At the PBEsol level, matlockite-type CaFI [P4/nmm] shows an elastic constant C33 of 17.06 GPa, an elastic constant C44 of 9.13 GPa, a νH of 0.211, a longitudinal wave velocity of the polycrystalline aggregate of 3.078 km s⁻¹, a polycrystalline transverse sound velocity of 1.862 km s⁻¹ and a θD from elastic constants of 213.2 K.
At the AM05 level, ScGaAl2N4 [P4/mmm] shows a directionally averaged hole effective mass (harmonic mean) of 0.298 mₑ.
According to LDA, BeCd4Zn3Te8 [Pm] (+1% biaxial strain in the (100) plane) has a lattice parameter a of 7.461 Å, a cell length b of 4.362 Å, a c-axis length of 14.43 Å, a ρ_calc of 5.924 g/cm^3, a nearest-neighbor distance averaged over all atoms of 2.608 Å and a shortest Zn–X distance (X in the first shell) of 2.579 Å.
According to PBEsol, CrFeB8 [P2/m] has an atomic volume of 7.1 Å^3/atom.
According to PBE, NiCuAl2 [P-6m2] has a density of states within about 0.2 eV of the Fermi energy of 0.389 states/eV per atom, a polarization-averaged intraband plasma energy of 6.054 eV, an ab-plane unscreened plasma frequency of 5.449 eV, an unscreened plasma frequency along c of 7.111 eV, a mean ρ0 × λ over crystal directions of 10.38 10⁻¹⁶ Ω m² and a ρλ perpendicular to the c-axis of 10.59 10⁻¹⁶ Ω m².
According to PBE, copper indium sulfide [Pmn2_1] has a compression modulus of 60 GPa. Experiment gives CuInS2 (I-42d) a bulk modulus of 75 GPa.
According to PET-OMat-S (machine-learned potential), Mg3ZnSn2O8 [R-3m] (-0.8% uniaxial strain along [0001]) has a strain energy of 0.548 meV/atom and a uniaxial stress (tension positive) of -1.776 GPa.
At the r2SCAN+D3(BJ) level, AuAgZn2 [Fm-3m] shows a density of states within about 0.2 eV of the Fermi energy of 0.224 states/eV per atom, a Fermi-surface average of vF of 15.00 10⁵ m/s, a G_VRH of 29.26 GPa, a VRH Young's modulus of 81.76 GPa, an elastic constant C11 of 142.9 GPa and an elastic constant C12 of 127.7 GPa.
According to PBEsol, cobalt [Cmcm] has an atomic volume of 11.0 Å^3/atom. As measured, Co (Fm-3m) has a volume of 11.13 Å³/atom (diffraction).
According to PBEsol, a 2D sheet of tin ditelluride (remark: without LO-TO splitting) has an ω_max(Γ) of 178 1/cm.
According to PBE, epsilon-iron monosilicide [P2_13] (remark: without LO-TO splitting) has an ω_max(Γ) of 466 1/cm. As measured, FeSi (P213) has a highest zone-centre phonon of 454 cm⁻¹ (cubic B20, single crystal, 4 K, far-infrared reflectivity).
According to GW (G0W0@PBEsol), ScAlO3 [P4/mbm] has a calculated band-gap energy of 4.22 eV.
At the PET-OMat-S (machine-learned potential) level, MoCoSiGe [Pmm2] shows a compression modulus of 178 GPa.
At the MEAM (force field) level, PtCu [Cmmm] (at 12 GPa) shows an atomic volume of 12.9 Å^3/atom.
According to MACE-MPA-0 (machine-learned potential), CaZrSi2 [Amm2] has an atomic volume of 19.9 Å^3/atom.
At the PBEsol level, Bi3Se4Br [C2/m] shows a directionally averaged hole effective mass (harmonic mean) of 2.175 mₑ.
According to PBE, CeOTe [P3m1] (+1.6% biaxial strain in the (11-20) plane, other dimensions held) has a maximum site-projected spin moment of 0.178 Bohr magnetons, a strain energy of 2.098 meV/atom and an average in-plane normal stress (+ tensile, − compressive) of 0.851 GPa.
At the PBE level, stishovite (silicon dioxide) [P4_2/mnm] shows an atomic volume of 8.0 Å^3/atom. Measurements on it find a volume of 7.75 Å³/atom (diffraction).
At the r²SCAN level, V6SbN2 [P312] shows a density of states within about 0.2 eV of the Fermi energy of 0.795 states/eV per atom.
According to r²SCAN, Pb8S7Se [P2/m] (+1.5% biaxial strain in the (001) plane) has an atomic volume of 27.4 Å^3/atom.
At the PBEsol level, CoAuNi2Si4 [Pm] (-2% biaxial strain in the (001) plane) shows a lattice parameter a of 5.132 Å, a cell length b of 3.369 Å, a c-axis length of 5.817 Å, a ρ_calc of 8.019 g/cm^3, a nearest-neighbor distance averaged over all atoms of 2.284 Å and a shortest Au–X distance (X in the first shell) of 2.390 Å.
According to MACE-MPA-0 (machine-learned potential), Hf2Ge2TeO [P4mm] (remark: without LO-TO splitting) has an ω_max(Γ) of 348 1/cm.
According to PBEsol, wurtzite zinc(II) selenide has an atomic volume of 23.0 Å^3/atom. As measured, it has a volume of 22.39 Å³/atom (diffraction).
At the PBE+U level, Rb2Bi2Fe2O7 [P-3m1] shows a maximum site-projected spin moment of 4.180 Bohr magnetons.